Calculated properties

Task: estimate the DFT-PBE result for the GaAl2Sb3(010) surface in Imm2 (13.2 Å film).
Answer: calculated energy gap 0.54 eV

Task: estimate the DFT-PBEsol result for MgCdZn2Se4 in Cm.
Answer: calculated energy gap 1.20 eV

Task: estimate the DFT-PBE result for the WGeSi(100) surface in I4mm (9.8 Å film).
Answer: calculated energy gap 0.00 eV

Q: What does HSE06@PBE give for the Ge2Si3(001) surface in C2/m (10.6 Å film, hydrogen-capped)?
A: The calculated energy gap is 1.81 eV.

Q: What does HSE06@PBE give for RbAuI3 in C2/m?
A: The calculated energy gap is 1.19 eV.
In experiments on RbAuI3 (C2/m), the band gap is 1.11 eV (distorted double perovskite, monoclinic, powder absorption spectroscopy).

Task: estimate the PBE0@PBE result for a nanosheet of Sb2S2BrI in Pmn21 (2 layers) (remark: doubtful: the step to a band edge, which was taken from another method's bands, may not hold here).
Answer: calculated energy gap 3.03 eV

Q: What does DFT-r2SCAN give for a (110)-cut slab of MoNi (about 11 Å thick ({100} on the underlying cubic axes), with Pt for the outermost Ni)?
A: The calculated energy gap is 0.00 eV.

Q: What does r2SCAN+D4 give for InAlSb2 in P3m1?
A: The calculated energy gap is 0.91 eV.

Q: What does DFT (LDA) give for a nanosheet of alpha-germanium monoselenide (3 layers)?
A: The calculated energy gap is 0.53 eV.
Experimentally, GeSe (Pnma) has a band gap of 1.26 eV (nanostructure, 4 layers, diffuse reflectance).

Task: estimate the DFT-r2SCAN result for Sn2S3Se in Ima2.
Answer: calculated energy gap 1.08 eV

Task: estimate the HSE06@PBE result for the LiAgF2(110) surface in I-42d (7.3 Å film).
Answer: calculated energy gap 3.79 eV

Q: What does DFT-PBEsol give for the wolframite-type scandium tantalate(001) surface (5.1 Å film)?
A: The calculated energy gap is 2.91 eV.